compound, space group, case, functional, remark, result, experimental value
Sn₂Ge₂SeS₂Te, "Pm, No. 6", "under uniaxial strain of +1.6% in the [001] direction, other dimensions fixed", PBE0@PBE, -, computed lowest direct bandgap 1.605 eV, -
PbGeSSe, Pmm2, on the lattice of PbSnSSe, DFT-PBE, -, average nearest-neighbour interatomic distance 2.808 Å; mean distance d_avg of the 6 nearest atoms from the Ge site 3.081 Å, -
TiCuAl₂, "P4/mmm, No. 123", lattice fixed to that of CoCuAl₂, DFT-PBEsol, -, single-crystal elastic constant C13 230.2 GPa; single-crystal elastic constant C33 319.8 GPa; single-crystal elastic constant C44 181.5 GPa; direction-averaged Drude plasma frequency 5.584 eV; basal-plane Drude plasma energy ħω_p 4.749 eV; ωp ∥ c 6.960 eV, -
Rb₂NaYF₆, "Fm3̄m, No. 225", lattice fixed to that of Cs₂NaYF₆, DFT-PBE, -, modulus of rigidity (Hill average) 14.63 GPa; isotropic Young's modulus in the Voigt–Reuss–Hill (VRH) scheme 36.27 GPa; single-crystal elastic constant C11 41.23 GPa; single-crystal elastic constant C12 14.22 GPa; single-crystal elastic constant C44 15.43 GPa, -
MgTaNbO₆, "P4̄2₁m, No. 113", -, DFT-PBEsol, -, effective mass of electrons 1.61 m₀, -
Fe₃NiB₄, "Pm, No. 6", -, DFT-PBE, -, density of states N(E) averaged over approximately EF ± 0.2 eV 0.577 states/eV per atom; near-EF spin polarization -61.01 %; maximum local spin moment 1.025 μB, -
rock-salt sodium bromide, "Fm3̄m, No. 225", -, PET-OMAD-S (machine-learned potential), without LO-TO splitting, highest optical phonon frequency at Γ 135 cm-1, "NaBr (Fm-3m): highest zone-centre phonon = 135 cm⁻¹ (film, far-infrared transmission)"
CoCuInSb, "Pmn2₁, No. 31", +2.4% (001) biaxial strain, DFT-PBE, -, density of states N(E) averaged over approximately EF ± 0.2 eV 0.665 states/eV per atom; E(ε) − E(0) 9.414 meV per atom; mean biaxial stress (tension positive) 3.333 GPa, -